crystal, symmetry, system, method, remark, result, experiment
monoclinic HfPtS4, P2/m, under biaxial strain of +1.6% in the (001) plane, DFT (PBEsol), -, orientationally averaged effective hole mass (harmonic average) 0.561 mₑ, -
rhombohedral AuAg5Cl6, R3, -, DFT (PBE), -, electron band mass 0.29 mₑ, -
cubic La2MnNiO6, Fm-3m, -, DFT (PBEsol), -, volume 11 Å³/atom, -
monoclinic InGa2AlSb4, Cm, -, DFT (PBE), doubtful: it includes the strain energy of another functional's geometry, enthalpy of formation -0.1 eV/atom, -
tetragonal Ba2SnTiO6, P4mm, applied [001]–[100] shear of +3%, DFT (r2SCAN), -, strain energy per atom 4.095 meV per atom; shearing stress (τ) 3.221 GPa, -
cubic Co22InC6, F-43m, -, DFT (PBE), -, total magnetic moment per atom 0.8 μB/atom, -
tetragonal SnCdO2, P4mm, using the SnZnO2 cell parameters, r2SCAN+D3(BJ), doubtful, orientationally averaged effective hole mass (harmonic average) 1.802 mₑ, -
TaSnS4, -, "2D sheet, both in-plane lattice constants changed by +2.4%", DFT (PBE), doubtful, strain energy per atom 9.439 meV per atom, -
TaMoRe2, P2/m, -, DFT (PBE), -, Mo-site bond length averaged over the 8 nearest neighbours 2.738 Å, -
rhombohedral AuIn, R-3m, -, DFT (PBE), doubtful: it includes the strain energy of another functional's geometry, total-energy difference E − E_Cmmm -41.74 meV per atom, -
rhombohedral Ru4Mn3, R3, P = 10 GPa, DFT (r2SCAN), doubtful, density of states N(E) averaged over approximately E_F ± 0.2 eV 0.961 states/eV per atom; near-E_F spin polarization 17.82 %; maximum spin magnetic moment on a single atom 2.912 Bohr magnetons, -
monoclinic Hf5N5O2, C2/m, under biaxial strain of +1.6% in the (001) plane, PET-OMat-S (machine-learned potential), -, volume 12 Å³/atom, -
cubic Pb2HfTiO6, Fm-3m, -, hybrid DFT (HSE06), "doubtful: the step to a band edge, which was taken from another method's bands, may not hold here", theoretical band-gap energy 3.9 eV, -
W2Si3Ge, Amm2, "+2.4% biaxial strain in the (001) plane, other dimensions held", PET-MAD-S 1.6 (machine-learned potential), -, "strain energy per atom 21.32 meV per atom; average in-plane normal stress (+ tensile, − compressive) 9.849 GPa", -
tetragonal W3MoSe12, P4, P = 4 GPa, PBE+D3(BJ), -, volume 24 Å³/atom, -
rhombohedral Cu2SnGeO6, R3, -, MACE-MPA-0 (machine-learned potential), without LO-TO splitting, highest optical phonon frequency at Γ 537 cm⁻¹, -
rhombohedral IrNi3Sn4, R3m, -, DFT (r2SCAN), doubtful: it includes the strain energy of another functional's geometry, enthalpy of formation -0.1 eV/atom, -
orthorhombic BaLaAl2Ge2, Pmm2, -, DFT (PBE), -, mass per unit volume 5.060 g/cc; average distance from each atom to its closest neighbor 2.802 Å; cell parameter a 4.347 Å; b lattice parameter 4.743 Å; c-axis length 7.568 Å; Ba-site bond length averaged over the 12 nearest neighbours 3.476 Å, -
spinel CdGa2O4, -, -, SCAN, doubtful: it includes the strain energy of another functional's geometry, enthalpy of formation -1.9 eV/atom, formation enthalpy -1355 kJ/mol (298 K)
trigonal InAl2Sb2As, P3m1, -, DFT (PBEsol), -, Voigt–Reuss–Hill shear modulus 27.77 GPa; aggregate Young's modulus Y (VRH) 71.12 GPa; elastic constant C11 96.50 GPa; elastic constant C12 35.67 GPa; elastic constant C13 29.82 GPa, -
wurtzite AlN, P63mc, -1% uniaxial strain along [0001], DFT (PBEsol), without LO-TO splitting, highest optical phonon frequency at Γ 712 cm⁻¹, "AlN (F-43m): highest zone-centre phonon 646 cm⁻¹ (film, infrared spectroscopic ellipsometry)"
rhombohedral IrCuCd4Al2, R3m, -, DFT (PBEsol), -, density of states N(E) averaged over approximately E_F ± 0.2 eV 0.375 states/eV per atom, -
B2 IrAl, Pm-3m, at 4 GPa, optB88-vdW, -, mean carrier speed at the Fermi energy 3.827 10⁵ m/s, -
cubic BaSrTi2O6, Fm-3m, uniaxial [111] strain of +1.5%, DFT (PBEsol), -, electron band mass 0.56 mₑ, -